Simulation summary

Task: estimate the optB88-vdW result for MgZnO2 in P3m1.
Answer: calculated energy band gap 1.80 eV
Experimentally, Mg0.5Zn0.5O (alloy) has a band gap of 4.5 eV (film, metastable solid solution).

Q: What does r2SCAN+rVV10 give for a sheet of V2S3Se (+4% biaxial strain in its plane)?
A: The magnetic moment is 0.33 μB/atom.

Q: What does DFT (PBE) give for Ni3NaGeSi in Imm2, no. 44?
A: The volume is 14.3 Å3/atom.

Q: What does DFT (PBEsol) give for GeO2 in C222_1, no. 20?
A: The lowest ω_opt(Γ) (< 0 if imaginary) is -65.22 cm-1.

Q: What does HSE06 hybrid DFT give for a sheet of Ge2Sc2S5?
A: The electron affinity is 4.83 eV.

Q: What does SevenNet-l3i5 (machine-learned potential) give for SnSi5C6 in P3m1 (+3% uniaxial strain along [11-20])?
A: The volume is 11.6 Å3/atom.

Q: What does HSE06 hybrid DFT give for cubic ZrSrO3?
A: The calculated direct gap Eg,dir is 5.297 eV.

Task: estimate the DFT-LDA result for Mn3LaSi2 in P6/mmm, no. 191 (magnetic moments reversed on every other (0001) plane).
Answer: volume 14.8 Å3/atom

Q: What does rev-vdW-DF2 give for clinopyroxene MgGeO3 in C2/c?
A: The calculated energy band gap is 2.38 eV.
As measured, MgGeO3 (Pbca) has an optical gap of 5.68 eV (polycrystal, 295 K, diffuse reflectance).

Task: estimate the DFT (PBE) result for BaGe in Cmcm (-1% uniaxial strain along [100]).
Answer: volume 33.7 Å3/atom
In the lab, unstrained BaGe (Cmcm) shows a volume of 32.45 Å³/atom (diffraction).

Q: What does DFT (PBE) give for CoCdO2 in R-3m (on the lattice of CoNiO2) (remark: doubtful)?
A: The density of states N(E) averaged over approximately EF ± 0.2 eV is 0.916 states/eV per atom.

Q: What does revTPSS give for γ-CuTi in P4/nmm, no. 129 (uniaxial [110] strain of +1.5%)?
A: The density of states N(E) averaged over approximately EF ± 0.2 eV is 0.613 states/eV per atom and the avg. Fermi velocity vF is 3.760 10⁵ m/s.

Q: What does DFT (PBE) give for tetragonal CoLa2O4 in I4/mmm, no. 139 (uniaxial [100] strain of -1%) (remark: doubtful)?
A: The magnetic moment is 0.30 μB/atom.

Q: What does GW (G0W0 from LDA) give for Zn2SSe in P-4m2?
A: The calculated direct gap Eg,dir is 2.258 eV.

Q: What does HSE06 hybrid DFT give for rock-salt CsBr in Fm-3m?
A: The calculated energy band gap is 5.50 eV.
In experiments on CsBr (CsCl type, Pm-3m), the band gap is 7.3 eV (mostly low-temperature values).

Task: estimate the TPSS result for SnCdO3 in C2/m, no. 12 (uniaxial [010] strain of -1.2%) (remark: doubtful).
Answer: hole effective mass (harmonic mean over directions) 1.282 mₑ

Q: What does DFT (PBEsol) give for Ga4InAlAs6 in Cm, no. 8 ((001) biaxial strain, ε = +1.2%)?
A: The lowest ω_opt(Γ) (< 0 if imaginary) is 54.67 cm-1.

Task: estimate the LAK result for beta-CsCl (under 1 GPa).
Answer: volume 40.2 Å3/atom
In experiments on CsCl (Fm-3m) at ambient pressure, the volume is 43.24 Å³/atom (diffraction).

Q: What does PBE0@PBE give for Sn3HfO8 in P2/m, no. 10 (biaxially strained by +2.4% in the (001) plane, cell otherwise fixed)?
A: The calculated direct gap Eg,dir is 3.544 eV.

Task: estimate the DFT (PBEsol) result for BiFeSrPbO6 in F-43m, no. 216 (under 9 GPa) (remark: not the ground state).
Answer: length of lattice vector a 7.964 angstrom, theoretical density 8.622 g cm⁻³, nearest-neighbor distance averaged over all atoms 2.065 angstrom, smallest first-neighbour distance of strontium 2.820 angstrom, longest Sr bond length in the first coordination shell 2.820 angstrom and volume change -5.919 %

Q: What does AM05 give for δ-YH2 in Fm-3m?
A: The volume is 11.4 Å3/atom.
When YH2 (Fm-3m) is measured, the volume is 12.02 Å³/atom (diffraction).

Task: estimate the DFT (PBE) result for a sheet of BiSb3Se6 (remark: doubtful).
Answer: electron affinity 3.97 eV

Q: What does GFN1-xTB (tight binding) give for wurtzite InN in P6_3mc, no. 186 (biaxially strained by +3% in the (0001) plane, cell otherwise fixed) (remark: without LO-TO splitting)?
A: The highest Γ-point phonon frequency is 404 cm-1.
As measured, InN (F-43m) has a highest zone-centre phonon of 457 cm⁻¹ (film, Raman scattering).

Q: What does PBE0 give for SnSi5 in I-4m2, no. 119?
A: The calculated energy band gap is 1.51 eV.